Computed values

According to HSE06, ordered LiAgSe0.5S0.5 (space group Pm) has a calculated band gap of 1.67 eV.

According to MS2, Be5Pt (space group F-43m) (-1.2% biaxial strain in the (001) plane) (remark: doubtful: the gap is so narrow that the bands may be crossed or inverted) has a calculated band gap of 0.04 eV.

According to M06-SX, ILaPt (space group P-3m1) (+2.25% (0001) biaxial strain, out-of-plane dimension fixed) has a calculated band gap of 1.32 eV.

At the HSE06+D3(BJ) level, S3Se3Sn2Zr (space group P3m1) shows a calculated band gap of 1.13 eV.

At the r²SCAN level, CsLiO2Zn (space group I-4m2) shows a calculated band gap of 3.13 eV.

At the TPSSh level, CdMg3Se6Zn2 (space group P3m1) shows a calculated band gap of 2.07 eV.

According to HSE12, BiNa2O4Y (space group P2/m) (external pressure of 7.5 GPa) has a calculated band gap of 3.55 eV.

At the rev-vdW-DF2 level, I6Pb2Zn (space group P-31m) shows a calculated band gap of 2.02 eV.

According to LAK, GeS2 (space group Pna21) has a calculated band gap of 3.09 eV. When GeS2 (amorphous, glass) is measured, the optical gap is 3.2 eV (approximate).

At the DD-r2SCANH level, AgInTe4Zn2 (space group I-42m) shows a calculated band gap of 1.63 eV.

At the r²SCAN level, FeRhZr2 (space group P4/mmm) shows a calculated band gap of 0.00 eV.

At the HSE06 level, tetragonal BaO2 (sheared by +1.2% between the [001] and [110] axes) shows a calculated band gap of 3.85 eV.

At the PBEsol+SOC level, Fe4Ga4SiGe (space group C2/m) (remark: not the ground state) shows a calculated band gap of 0.00 eV.

According to HSE06+D3(BJ), CuSiO3 (space group Pmma) (-1.5% uniaxial strain along [010]) (remark: not the ground state) has a calculated band gap of 3.80 eV. Experiment gives unstrained CuSiO3 (dehydrated dioptase, R-3) a band gap of 3.52 eV (powder, 300 K, UV-VIS reflectance).

At the HSE06 level, BaSrZn (space group P4/mmm) shows a calculated band gap of 0.00 eV.

According to PBEsol, BiPb2Sr (space group P4/mmm) ((110) biaxial strain, ε = +0.8%) has a calculated band gap of 0.00 eV.

At the PBEsol+DMFT level, CrNbO6Sr2 (space group C2/m) (external pressure of 6 GPa) (remark: not the ground state) shows a calculated band gap of 2.42 eV. When CrNbO6Sr2 (Fm-3m) at ambient pressure is measured, the band gap is 2.36 eV (diffuse reflectance).

At the DD-r2SCANH level, Ca3S2Te (space group P-3m1) shows a calculated band gap of 2.55 eV.

At the PBEsol level, AgBa2O3 (space group Immm) shows a calculated band gap of 0.00 eV.

At the HSE06 level, CSi3 (space group P31m) shows a calculated band gap of 1.50 eV.

At the BEEF-vdW level, Hf4InPtN2 (space group P-6m2) shows a calculated band gap of 0.00 eV.

According to optB86b-vdW, AsCa3I2MgP (space group Pm) has a calculated band gap of 1.34 eV.

At the r²SCAN level, Ba2SeTe (space group P4/mmm) shows a calculated band gap of 2.12 eV.

At the LC-ωPBE level, Cd2Pb3S2Se3 (space group R3m) shows a calculated band gap of 5.08 eV.

According to HSE06, Cs2K2P2Zn (space group R-3m) has a calculated band gap of 1.50 eV.

At the PBEsol+DMFT level, Heusler Co2GeMn (external pressure of 7.5 GPa) shows a calculated band gap of 0.00 eV. Measurements on Co2GeMn (L21 Heusler, Fm-3m) at ambient pressure find a band gap of 0 eV (metallic, no gap).

According to mBEEF, ordered ZnGa0.5Al0.5 (space group C2/m) (external pressure of 16 GPa) has a calculated band gap of 0.00 eV.

At the LDA level, Au3Mg4PtSb4 (space group P-43m) shows a calculated band gap of 0.00 eV.

According to HSE03, La3NZn (space group P4/mmm) has a calculated band gap of 0.00 eV.

According to PBEsol+DMFT, PtNi5 (space group P4/mmm) has a calculated band gap of 0.00 eV.

At the r²SCAN level, Ge2S3Se (space group Pm) shows a calculated band gap of 0.43 eV.

At the r²SCAN level, NbMoAg2Al4 (space group P-4m2) (on the lattice of NbMoCu2Al4) shows a calculated band gap of 0.00 eV.